Computed values

In the lab, Ag3In (Pm-3m) shows a volume of 17.79 Å³/atom (diffraction). α′-Ag3In in Pm-3m, No. 221 was studied in PET-OMAD-S (machine-learned potential), where its volume per atom equals 18 Å^3/atom.

In the lab, unstrained LaB6 (Pm-3m) shows a volume of 10.26 Å³/atom (diffraction). Within DFT (PBEsol), lanthanum hexaboride in Pm-3m, No. 221 (-1.5% uniaxial deformation along [001]) is found to have a volume per atom of 10 Å^3/atom.

When Ag3Sb (Pmm2) is measured, the volume is 18.93 Å³/atom (diffraction). Ag3Sb in P63/mmc was studied in PBE+D3(BJ), where its volume per atom equals 21 Å^3/atom.

Within GFN1-xTB (tight binding), Ga5AlP5As in Cm, No. 8 (at 0.5 GPa) is found to have a volume per atom of 23 Å^3/atom.

Within SevenNet-0 (machine-learned potential), GeSiO4 in I41md is found to have a volume per atom of 9 Å^3/atom.

Experiment gives unstrained Mo4GaSe8 (F-43m) a volume of 20.20 Å³/atom (100 K, diffraction). cubic Mo4GaSe8 (+1% equibiaxial strain in (111)) was studied in PET-OMat-S (machine-learned potential), where its volume per atom equals 21 Å^3/atom.

In the lab, CaTiO3 (I4/mcm) shows a volume of 11.76 Å³/atom (298 K, diffraction). Within rigid-ion Morse (force field), tetragonal calcium titanium oxide in I4/mcm, No. 140 is found to have a volume per atom of 11 Å^3/atom.

PtNiGe2 in P21/m, No. 11 (-0.5% equibiaxial strain in (001)) was studied in DFT (PBE), where its volume per atom equals 15 Å^3/atom.

Within PET-OMAD-S (machine-learned potential), SiGe7 in Cm, No. 8 (-1% equibiaxial strain in (010)) is found to have a volume per atom of 22 Å^3/atom.

Within DFT (PBE), Cu2Sc3GaO8 in R-3m, No. 166 (+3% equibiaxial strain in (11-20)) is found to have a volume per atom of 12 Å^3/atom.

ZrTa7C8 in P2/m, No. 10 was studied in DFT (PBEsol), where its volume per atom equals 11 Å^3/atom.

SnMo3S8 in P-6m2, No. 187 was studied in PBE+D3(BJ), where its volume per atom equals 18 Å^3/atom.

When GaS (P63/mmc) is measured, the volume is 21.57 Å³/atom (diffraction). gallium(II) sulfide in R3m, No. 160 was studied in PET-OMat-S+D3(BJ) (machine-learned potential), where its volume per atom equals 21 Å^3/atom.

Measurements on Ag (Fm-3m) find a volume of 16.87 Å³/atom (diffraction). Within EAM (force field), Ag in Fm-3m is found to have a volume per atom of 17 Å^3/atom.

Experiment gives Ba3Al2Si2 (Immm) a volume of 29.86 Å³/atom (diffraction). Within r2SCAN meta-GGA, Ba3Al2Si2 in Immm is found to have a volume per atom of 32 Å^3/atom.

Sr2BiNbO6 in Amm2, No. 38 was studied in r2SCAN+rVV10, where its volume per atom equals 22 Å^3/atom.

Li2VGaO4 in P2/m was studied in SevenNet-0 (machine-learned potential), where its volume per atom equals 9 Å^3/atom.

Within PET-OMAD-S (machine-learned potential), Sc2ZrAs2Se2 in Pmmm, No. 47 (+2% equibiaxial strain in (001)) is found to have a volume per atom of 23 Å^3/atom.

Experiment gives CoPt (P4/mmm) a volume of 13.34 Å³/atom (diffraction). Within DFT (PBE), fct CoPt is found to have a volume per atom of 13 Å^3/atom.

Within DFT (PBEsol), CoNi2Si6 in Immm, No. 71 is found to have a volume per atom of 13 Å^3/atom.

Measurements on unstrained CsH2PO4 (P21/m) find a volume of 14.67 Å³/atom (diffraction). paraelectric CDP (-4.5% uniaxial deformation along [001]) was studied in AM05, where its volume per atom equals 14 Å^3/atom.

Cd4SeTe3 in Cm, No. 8 was studied in DFT (PBE), where its volume per atom equals 34 Å^3/atom.

HfMoN2 in P-3m1, No. 164 was studied in DFT (PBE), where its volume per atom equals 11 Å^3/atom.

Within DFT (PBEsol), ScRe2SiC in Cmcm is found to have a volume per atom of 15 Å^3/atom.

BaLa3Sb3S in P-6m2 was studied in DFT (PBE), where its volume per atom equals 40 Å^3/atom.

LaZnSn in Ima2, No. 46 (+0.8% uniaxial deformation along [010]) was studied in DFT (PBEsol), where its volume per atom equals 25 Å^3/atom.

Within SevenNet-l3i5 (machine-learned potential), Hf3GeO8 in P-43m, No. 215 (+1% equibiaxial strain in (111)) is found to have a volume per atom of 11 Å^3/atom.

Within PET-OMat-S+D3(BJ) (machine-learned potential), In2Ga2SSe3 in P3m1, No. 156 (+1.5% equibiaxial strain in (0001)) is found to have a volume per atom of 27 Å^3/atom.

KTlCr2F6 in Fm-3m was studied in AM05, where its volume per atom equals 14 Å^3/atom.

InGaSb2 in P3m1 was studied in PET-MAD-S 1.6+D3(BJ) (machine-learned potential), where its volume per atom equals 31 Å^3/atom.

Zn2SSe in P3m1, No. 156 was studied in DFT (PBE), where its volume per atom equals 22 Å^3/atom.

HfWCSi in R3m, No. 160 was studied in PET-OMAD-S (machine-learned potential), where its volume per atom equals 14 Å^3/atom.